First-principles data

## Sb3InO4Se2 [Amm2], at 16 GPa
PBE results
atomic volume: 15.3 A^3/atom

## AlGa₂GdO₆ [Cm]
SevenNet-l3i5 (machine-learned potential) results
atomic volume: 12.3 A^3/atom

## AsGa₂In₂P₃ [R3m], uniaxial strain ∥ [0001]: -3%
r2SCAN results
atomic volume: 23.2 A^3/atom

## Mg₄O₈SiSn [F4̄3m]
PBE results
atomic volume: 10.9 A^3/atom

## AlGa₃O₆ [R3], biaxial ε_∥ = +1.6%, (0001) plane
GFN1-xTB (tight binding) results
atomic volume: 10.5 A^3/atom

## B2 RuAl [Pm-3m], +2% uniaxial strain along [111]
PBE results
atomic volume: 13.7 A^3/atom
experimental value: unstrained RuAl (Pm-3m): volume 13.39 Å³/atom (diffraction)

## TiP (titanium phosphide) [P6̄m2]
PBEsol results
atomic volume: 15.3 A^3/atom

## GaIn₃S₆ [R3], biaxial ε_∥ = -1.5%, (0001) plane
PBEsol results
atomic volume: 20.5 A^3/atom

## Br₃Cl₃Cs₃KRb₂ [Cmm2], biaxial ε_∥ = +2.4%, (010) plane
PBE results
atomic volume: 37.5 A^3/atom

## L12 Cu₃Pd, biaxial ε_∥ = -2%, (001) plane
PBEsol results
atomic volume: 12.0 A^3/atom
experimental value: unstrained Cu3Pd (Pm-3m): volume 12.56 Å³/atom (diffraction)

## Cd₄O₈SiSn [P2/m]
MACE-MPA-0 (machine-learned potential) results
atomic volume: 12.3 A^3/atom

## CrGe₃Nd [P6₃/mmc]
PBE results
atomic volume: 18.8 A^3/atom
experimental value: volume 18.50 Å³/atom (295 K, diffraction)